crystal, symmetry, method, remark, result, experiment
TiGeO4, "Cmmm, No. 65", hybrid DFT (HSE06), -, theoretical min. direct gap 2.97 eV; mass per unit volume 5.20 g/cc; decomposition energy (negative if stable) 24 meV/atom, -
PbTi3O7, "P21/m, No. 11", hybrid DFT (HSE06), -, theoretical min. direct gap 3.79 eV; theoretical E_gap with SO coupling 3.42 eV; mass per unit volume 5.77 g/cc; decomposition energy (negative if stable) -3 meV/atom, density = 5790 kg/m³ (monoclinic)
Bi2OF4, C2/c, hybrid DFT (HSE06), -, theoretical min. direct gap 5.83 eV, -
Y2CSe, "R-3m, No. 166", hybrid DFT (HSE06), -, theoretical min. direct gap 0.84 eV; theoretical E_gap with SO coupling 0.28 eV; mass per unit volume 5.57 g/cc; decomposition energy (negative if stable) -49 meV/atom, -
chalcopyrite magnesium silicon arsenide, -, hybrid DFT (HSE06), -, theoretical min. direct gap 1.81 eV, band gap = 1.83 eV
Sr2MgWO6, I4/m, hybrid DFT (HSE06), -, theoretical min. direct gap 4.58 eV; theoretical E_gap with SO coupling 4.54 eV; mass per unit volume 6.45 g/cc; decomposition energy (negative if stable) -46 meV/atom, "optical gap = 3.6 eV (at room temperature, from the onset of optical absorption), optical gap = 3.6 eV (onset of absorption, approximate)"
CsP3O8, "P-1, No. 2", hybrid DFT (HSE06), -, theoretical min. direct gap 6.75 eV, -
KCu3TiSe4, "P-43m, No. 215", hybrid DFT (HSE06), -, theoretical min. direct gap 2.90 eV; theoretical E_gap with SO coupling 2.38 eV; mass per unit volume 4.32 g/cc; decomposition energy (negative if stable) 51 meV/atom, -
Ho2TeSe2, "Immm, No. 71", hybrid DFT (HSE06), 4f levels left out, theoretical min. direct gap 2.62 eV, -
Hf2TiO6, Pbcn, hybrid DFT (HSE06), -, theoretical min. direct gap 5.14 eV; theoretical E_gap with SO coupling 5.13 eV, -
Ruddlesden–Popper Sr3Ti2O7, "I4/mmm, No. 139", hybrid DFT (HSE06), -, theoretical min. direct gap 3.73 eV, -
germanium ditelluride (GeTe2), "P21/c, No. 14", hybrid DFT (HSE06), -, theoretical min. direct gap 1.27 eV, -
RbThF5, "C2/c, No. 15", hybrid DFT (HSE06), -, theoretical min. direct gap 9.34 eV, -
Sr6ScGa(BO3)6, "R-3, No. 148", hybrid DFT (HSE06), -, theoretical min. direct gap 6.77 eV; mass per unit volume 4.31 g/cc; decomposition energy (negative if stable) 2 meV/atom, -
Ag2BeSiTe4, "I-42m, No. 121", r2SCANh, -, theoretical min. direct gap 1.02 eV; theoretical E_gap with SO coupling 0.72 eV; mass per unit volume 5.63 g/cc; decomposition energy (negative if stable) 62 meV/atom, -
TaMo2O6, "P42/mnm, No. 136", hybrid DFT (HSE06), -, theoretical min. direct gap 1.25 eV; theoretical E_gap with SO coupling 1.05 eV; mass per unit volume 7.45 g/cc; decomposition energy (negative if stable) 16 meV/atom, -